Computed values

Within HSE06, Mg6Sn10IrSbO30 (space group Cm, monoclinic) is found to have a calculated energy gap including spin-orbit interaction of 1.25 eV, a theoretical density of 5.74 g cm⁻³ and an E_hull (compound itself excluded from the hull) of 70 meV atom⁻¹.
ScTi2N3 (space group Immm) was studied in r2SCAN, where its calculated E_g equals 0.00 eV.
Within r2SCAN, ordered Fe3Sn0.5Ge0.5 (space group P-6m2, hexagonal) is found to have a maximum local moment m_max of 2.75 μ_B, a μ_0M_s of 1.73 T, a magnitude of the spin polarization at the Fermi level of 30 % and an energetic preference for ferromagnetism over the lowest-lying alternative ordering of 59 meV per magnetic atom.
Li2FeAlO4 (space group C2221, orthorhombic) was studied in r2SCANh, where its net spin moment equals 0.00 μB per atom.
Within r2SCAN, Be2SiS2Br4 (space group Fdd2, orthorhombic) is found to have a bulk modulus of 16 GPa.
Within r2SCAN, La4Ga4H (space group Cm, monoclinic) is found to have a theoretical density of 6.15 g cm⁻³, a cohesive energy (E_coh) of 3.98 eV per atom and a DOS at E_F of 0.563 per eV per atom.
Y2Bi12HfOsO24 (space group R-3, rhombohedral) was studied in r2SCAN, where its theoretical density equals 8.41 g cm⁻³, its E_hull (compound itself excluded from the hull) equals 108 meV atom⁻¹ and its cohesive energy (E_coh) equals 4.63 eV per atom.
Within PBEsol, the (331) surface of Ta2ReZn (space group Fm-3m) is found to have a specific surface energy of 2.28 J m-2.
Within r2SCAN+U, TlCa7YCu7F32 (space group P2, monoclinic) (remark: the magnetic order is undecided) is found to have a maximum local moment m_max of 0.80 μ_B, a μ_0M_s of 0.02 T and an energetic preference for ferromagnetism over the lowest-lying alternative ordering of 0.0 meV per magnetic atom.
Within r2SCAN, IrCuGe2 (space group Pnnm, orthorhombic) is found to have a net spin moment of 0.00 μB per atom.
HfIrSi (space group Pnma, orthorhombic) was studied in r2SCAN, where its formation energy from the elements equals -1.16 eV per atom.
CrFePt2 (space group I4/mmm, tetragonal) was studied in r2SCAN, where its shear modulus G equals 100 GPa and its modulus of elasticity equals 257 GPa.
Within r2SCAN+U+rVV10, vanadium(IV) fluoride (space group C2/c, monoclinic) is found to have a net spin moment of 0.00 μB per atom.
Within r2SCAN+rVV10, the NaDyO2(100) surface (space group I41/amd, tetragonal) (against: CdTe) (remark: 4f levels left out) is found to have an ionization potential (semilocal DFT) of 4.89 eV and an EA (semi-local DFT) of 0.01 eV.
Within the study of a defect (r2SCAN, against HSE06's band edges), interstitial H in ZrTa2O7 (space group Pnna) is found to have an energy of formation of the defect with the Fermi energy at the gap centre, in the growth limit that favours it of -0.19 eV.
Within RPBE, the Mn2Pd5In(041) surface (space group Pbam, orthorhombic) is found to have an O adsorption energy (RPBE) of 0.71 eV, a CO adsorption energy using the revised PBE functional of Hammer, Hansen and Nørskov of -1.37 eV and a difference in adsorption energy (O minus CO) calculated with the RPBE functional of 2.08 eV.
Within r2SCAN, the vanadyl arsenate(001) surface (space group P4/n, tetragonal) is found to have an ionization potential (IP) of 8.36 eV.
Ca16La7ZnSb8O48 (space group P1, triclinic) was studied in r2SCANh (remark: the magnetic order is undecided), where its maximum local moment m_max equals 0.71 μ_B and its μ_0M_s equals 0.01 T.
Within r2SCAN, the (10-12) surface of LiPtSb2 (space group P-3m1) is found to have an E_vac − E_F of 4.37 eV.
MgCo10Zn4Si5 (space group P4/m) was studied in r2SCAN (remark: the magnetic order is undecided), where its net spin moment equals 0.00 μB per atom.
nickel gallium oxide (space group P4122, tetragonal) was studied in r2SCANh, where its calculated lowest direct bandgap equals 3.34 eV, its calculated energy gap including spin-orbit interaction equals 3.30 eV, its theoretical density equals 6.23 g cm⁻³ and its E_hull (compound itself excluded from the hull) equals -46 meV atom⁻¹. In experiments on NiGa2O4 (alloy, Fd-3m), the band gap is 3.8 eV (film, spectroscopic ellipsometry).
Zr2AuGa (space group Amm2, orthorhombic) was studied in r2SCAN, where its theoretical density equals 9.42 g cm⁻³, its E_hull (compound itself excluded from the hull) equals 66 meV atom⁻¹, its cohesive energy (E_coh) equals 5.01 eV per atom and its DOS at E_F equals 0.82 per eV per atom.
Within the study of a defect (r2SCAN, against HSE06's band edges), a P_Ge center in Ba4Zn4Ge19 (space group R3, rhombohedral) is found to have an energy of formation of the defect with the Fermi energy at the gap centre, in the growth limit that favours it of -0.61 eV.
Within HSE06, HgBeTe2 (space group I-42d) is found to have a calculated lowest direct bandgap of 1.91 eV.